DFT results

Task: estimate the optB88-vdW result for MoSe3TeZr [P3m1].
Answer: cell volume per atom 24.8 Å³ per atom

Q: What does EAM (force field) give for Fe6PdPt [P4/mmm]?
A: The cell volume per atom is 12.3 Å³ per atom.

Q: What does MACE-MPA-0 (machine-learned potential) give for ScAlN2 [P3m1]?
A: The cell volume per atom is 12.5 Å³ per atom.

Q: What does DFT (PBEsol) give for Co9NbTa2 [P4/mmm] (at 15 GPa)?
A: The cell volume per atom is 11.1 Å³ per atom.

Task: estimate the DFT (r2SCAN) result for wurtzite ZnSe [P63mc] (at 2 GPa).
Answer: cell volume per atom 22.1 Å³ per atom
Experimentally, ZnSe (P63mc) at ambient pressure has a volume of 22.39 Å³/atom (diffraction).

Task: estimate the MACE-MPA-0 (machine-learned potential) result for NbW2Mo2 [Fmm2] (-0.75% biaxial strain in the (001) plane).
Answer: cell volume per atom 16.2 Å³ per atom

Task: estimate the PET-MAD-S 1.6 (machine-learned potential) result for ordered Sn0.1Si0.9 [R3m].
Answer: cell volume per atom 21.5 Å³ per atom

Q: What does SevenNet-0 (machine-learned potential) give for ordered CdSe0.25Te0.75 [Pmm2]?
A: The cell volume per atom is 34.7 Å³ per atom.

Q: What does MACE-MPA-0 (machine-learned potential) give for AlBNa2O6Zr [R3m]?
A: The cell volume per atom is 13.0 Å³ per atom.

Task: estimate the vdW-DF-C09 result for rhombohedral Bi [R-3m].
Answer: cell volume per atom 34.8 Å³ per atom
As measured, it has a volume of 35.39 Å³/atom (diffraction).

Q: What does DFT (r2SCAN) give for Cu2InO4Sc [C2/m]?
A: The cell volume per atom is 13.3 Å³ per atom.

Q: What does DFT (PBEsol) give for GaN2Y [P3m1]?
A: The cell volume per atom is 14.6 Å³ per atom.